| Compound | Symmetry | experiment | Functional | Volume per atom [A^3/atom] |
|---|---|---|---|---|
| Ag$_6$In | R-3, rhombohedral | - | r²SCAN | 18.1 |
| Pd$_3$B | C2/m, monoclinic | Pd3B (Pnma): volume 12.49 Å³/atom (diffraction) | r²SCAN | 13.3 |
| CuInCl$_4$ | P-42c, tetragonal | - | r2SCAN+rVV10 | 25.1 |
| SrPtIn$_4$ | Cmcm, orthorhombic | - | r²SCAN | 24.6 |
| Cd4TeSe3 | P-43m | - | r2SCAN+rVV10 | 29.9 |
| YTh3 | Pm-3m | - | r2SCAN+rVV10 | 31.7 |
| silicon monotelluride (SiTe) | R3m, rhombohedral | - | optB86b-vdW | 25.1 |
| LaWO$_4$Cl | Pnma, orthorhombic | - | r²SCAN | 16.0 |
| Ga$_2$SiTe | I-42d, tetragonal | - | r2SCAN+rVV10 | 25.5 |
| TiCr$_3$Al$_2$C$_2$ | P3m1, trigonal | - | r²SCAN | 11.9 |
| Al2GeTe | I-42d | - | r²SCAN | 26.8 |
| BaPb(BO$_3$)$_2$ | R-3, rhombohedral | - | r²SCAN | 13.7 |
| ZnBe$_3$Se$_4$ | I-42m, tetragonal | - | r²SCAN | 18.5 |
| sodalite-type C4A3 | - | volume 15.12 Å³/atom (diffraction) | r²SCAN | 14.8 |
| bismuth monotelluride (BiTe) | P-3m1, trigonal | volume 33.94 Å³/atom (diffraction) | r2SCAN+D4 | 35.3 |
| AgCd2BO4 | I-42m | - | HSE | 12.5 |
| WMn$_2$Ni$_9$ | P4/mmm, tetragonal | - | r²SCAN | 11.4 |
| spinel zinc indate | Fd-3m, cubic | - | HSE | 12.7 |
| Bi4Te3S3 | Cm | - | rev-vdW-DF2 | 30.5 |
| Ga$_4$SnSb$_2$Se | I-42m, tetragonal | - | r2SCAN+rVV10 | 27.5 |
| BaIn$_4$Se$_7$ | Pmn2$_1$, orthorhombic | - | r2SCAN+rVV10 | 29.7 |
| Y$_2$MoO$_5$ | Pnma, orthorhombic | - | r2SCAN+U | 11.4 |
| Ca$_2$La$_2$In$_2$N | I4$_1$/amd, tetragonal | - | HSE | 26.4 |
| La$_9$In$_3$C$_2$ | P-3m1, trigonal | - | r²SCAN | 30.1 |